Calculations on PbBi₂O₆ (P3̄1m) with DFT (LDA) yield a formation energy from the elements of -1.1 eV/atom.

Calculations on LiCo2MnO4 (P-1) with r2SCAN+U yield a formation energy from the elements of -1.7 eV/atom.

With DFT (r2SCAN), we obtain for Cd₄Zn (P3̄m1) a formation energy from the elements of 0.1 eV/atom.

In the lab, Zn(N3)2 (phase not stated) shows a formation enthalpy of 52 kcal/mol (298.15 K). Calculations on Zn(N₃)₂ (zinc diazide) (C2) with DFT (r2SCAN) yield a formation energy from the elements of 0.4 eV/atom.

With DFT (r2SCAN), we obtain for Gd₂Ir₃PtSi₄ (P4̄m2) a formation energy from the elements of -1.1 eV/atom.

Calculations on PbMgTi₂O₆ (R3̄) with DFT (r2SCAN) yield a formation energy from the elements of -2.9 eV/atom.

With r2SCAN+U, we obtain for orthorhombic perovskite CaCoO₃ a formation energy from the elements of -1.9 eV/atom.

With HSEsol, we obtain for CaThTe₂ (P6₃/mmc) a formation energy from the elements of -1.5 eV/atom.

Calculations on TlAlBr4 (Pnna) with r2SCAN+rVV10 yield a formation energy from the elements of -1.2 eV/atom.

With DFT-PBE, we obtain for Ta3Sn (Pm-3n) a formation energy from the elements of 0.0 eV/atom.

In experiments on CsOH (α), the formation enthalpy is -416.7 kJ/mol (298 K). With r2SCAN+rVV10, we obtain for CsOH (Cmc21) a formation energy from the elements of -1.5 eV/atom.

Calculations on C₃HS₅Cl (P1) with r2SCAN+D4 yield a formation energy from the elements of 0.1 eV/atom.

With DFT-PBE, we obtain for HoTl (Pm3̄m) a formation energy from the elements of -0.3 eV/atom.

With DFT (r2SCAN), we obtain for PdPS (palladium phosphide sulfide) (Cmc2₁) a formation energy from the elements of -0.5 eV/atom.

With DFT (r2SCAN), we obtain for RaBaTi₂S₆ (P3m1) a formation energy from the elements of -1.9 eV/atom.

With DFT (r2SCAN), we obtain for LaOsRh₂Si₂ (Cmmm) a formation energy from the elements of -0.9 eV/atom.

With r2SCAN+rVV10, we obtain for LaAuGa2 (Cmcm) (no spin) a formation energy from the elements of -0.7 eV/atom.

Calculations on Al₂CrBO₆ (P1) with r2SCAN+U yield a formation energy from the elements of -2.9 eV/atom.

With DFT (r2SCAN), we obtain for CsBaBi (P4/nmm) a formation energy from the elements of -0.9 eV/atom.

In experiments on KIO2F2 (Pca21), the formation enthalpy is -876.5 kJ/mol (298 K, solution calorimetry). Calculations on KIO₂F₂ (potassium difluorodioxoiodate) (Pca2₁) with PBE0 yield a formation energy from the elements of -1.4 eV/atom.

With DFT (r2SCAN), we obtain for MnFe₂Au (P4/nmm) a formation energy from the elements of 0.0 eV/atom.

Calculations on SrNiGe2 (Cmcm) with DFT (r2SCAN) yield a formation energy from the elements of -0.5 eV/atom.

Calculations on Ir₃Al₃Si₄ (Im3̄m) with DFT-PBE yield a formation energy from the elements of -0.6 eV/atom.

Calculations on Fe3Cr3O8 (R-3m) with r2SCAN+U yield a formation energy from the elements of -2.0 eV/atom.

In the lab, TlAgTe (Pnma) shows a formation enthalpy of -64 kJ/mol (at 298 K, by electromotive force measurements). With r2SCAN+rVV10, we obtain for TlAgTe (P2₁3) a formation energy from the elements of -0.2 eV/atom.

Calculations on PaIr3 (Pm-3m) with DFT (r2SCAN) yield a formation energy from the elements of -0.9 eV/atom.

As measured, CdTeO3 (phase not stated) has a formation enthalpy of -645.6 kJ/mol, or -1.338 eV/atom (crystalline). With r2SCAN+rVV10, we obtain for CdTeO₃ (cadmium tellurite) (Aem2) a formation energy from the elements of -1.2 eV/atom.

Calculations on Lu2Co3Si (P63/mmc) with DFT (r2SCAN) yield a formation energy from the elements of -0.4 eV/atom.

Calculations on Tl₂Ti(BO₃)₂ (R3̄) (ISPIN = 1) with r2SCAN+rVV10 yield a formation energy from the elements of -2.4 eV/atom.

Calculations on Eu₃Y₃O₂N₄ (P4/mmm) with DFT (r2SCAN) yield a formation energy from the elements of -2.2 eV/atom.

With DFT (r2SCAN), we obtain for LiMoF₆ (R3̄) a formation energy from the elements of -2.9 eV/atom.

In experiments on HfMn2 (P63/mmc), the formation enthalpy is -61 kJ/mol (give or take 0.021, by direct synthesis calorimetry). Calculations on C14 HfMn2 (P63/mmc) with DFT-PBE yield a formation energy from the elements of -0.2 eV/atom.